DFT results

Crystal & Symmetry & Case & Method & Mean atomic volume [A^3/atom] & measured \\
\hline
trigonal PbZnSSe & P3m1 & - & WC & 25.5 & - \\
tetragonal In$_4$GaAl$_3$P$_8$ & P$\bar{4}$m2 & - & PET-OMat-S (machine-learned potential) & 23.5 & - \\
triclinic AuPSeS & P1 & - & r²SCAN+D3(BJ) & 22.7 & - \\
rhombohedral ZnIn$_2$SiO$_6$ & R$\bar{3}$ & - & PET-OMat-S+D3(BJ) (machine-learned potential) & 10.6 & - \\
trigonal barium silicide & - & - & GGA-PBEsol & 24.4 & volume = 25.20 Å³/atom (diffraction) \\
monoclinic BaTaNbO$_6$ & Cm & - & AM05 & 15.6 & - \\
monoclinic In$_4$NP$_2$As & Cm & - & mBEEF & 23.6 & - \\
rhombohedral LiYTeSe & R3m & - & r²SCAN & 26.0 & - \\
hcp Au & P63/mmc & +0.5% uniaxial strain along [11-20] & OFR2 & 17.2 & unstrained Au (P63/mmc): volume = 17.77 Å³/atom (diffraction) \\
cubic NiSn$_2$ & Fm$\bar{3}$m & - & HSE & 19.9 & - \\
orthorhombic ScCoAgZn & Imm2 & - & r²SCAN & 15.7 & - \\
trigonal SrCaZn$_2$Si$_2$ & P$\bar{3}$m1 & - & LDA & 21.0 & - \\